DFT results

[HSE06] TiCrIr6 [#187], Cr_Ir (q = 0) (site 1 of 2), 24-atom cell, chemical potentials of the pure elements (remark: doubtful: it includes the strain energy of another functional's geometry): E_f = -1.0 eV
[r2SCAN] Na2Sc2TiSn3O12 [R3]: heat of formation = -2.6 eV per atom
[PBEsol] alpha-Y2NCl3, V_Cl (q = 0) (3-fold site), 24 atoms per supercell: net spin magnetisation per cell = 1 μ_B, largest atomic spin magnetic moment = 0.073 μ_B
[BLYP] YBO2Se [Cmc21]: computed largest energy gap near the Fermi level = 2.360 eV, computed E_gap (HOMO-LUMO) = 2.360 eV; vs measured: band gap = 3.45 eV (optical)
[rVV10] Ag5Al [#123], Al_Ag (q = 0) (site 3 of 3), 24-atom host supercell, Ag-rich regime (remark: doubtful: it includes the strain energy of another functional's geometry): E_f = -0.2 eV
[TM] Sr2RhGa6 [#164], (10-10)-oriented surface, 20.8 Å thin film: E_vac − EF = 2.7 eV
[HSE06] CsRbO2Cl [#8], (0 1 0)-oriented surface, 9.7 Å thin film: valence band maximum below the vacuum level = 4.4 eV
[PBEsol] orthorhombic ruthenium diboride: electronic DOS in a window of about ±0.4 eV centered on the Fermi energy = 0.255 states/eV per atom